Simulation summary

Calculations on ordered Mg<sub>0.5</sub>Zn<sub>0.5</sub>O (R3m) (+2% biaxial strain in the (0001) plane) with DFT (PBE) yield a volume of 12.6 Å³ per atom.
Calculations on ordered Ge<sub>0.5</sub>Si<sub>0.5</sub>O<sub>2</sub> (P-6m2) (at 8 GPa) with rigid-ion Morse (force field) yield a volume of 17.8 Å³ per atom.
With DFT (PBEsol), we obtain for ScInSi<sub>2</sub>O<sub>7</sub> (C2) (at 6 GPa) a volume of 11.4 Å³ per atom.
With rev-vdW-DF2, we obtain for MoVTe<sub>4</sub> (P-6m2) a volume of 25.2 Å³ per atom.
With revPBE, we obtain for B2 MgLi (Pm-3m) a volume of 20.9 Å³ per atom.
Calculations on BiNbO4 (Cmmm) (at 8 GPa) with PBEsol+SOC yield a volume of 13.4 Å³ per atom. As measured, BiNbO4 (P-1) at ambient pressure has a volume of 13.55 Å³/atom (diffraction).
Calculations on CaGa<sub>2</sub>P<sub>2</sub> (P6<sub>3</sub>/mmc) (+2.4% biaxial strain in the (0001) plane) with CHGNet 0.3.0 (machine-learned potential) yield a volume of 21.6 Å³ per atom.
Calculations on ZrNbCN (R3m) with DFT (PBEsol) yield a volume of 11.5 Å³ per atom.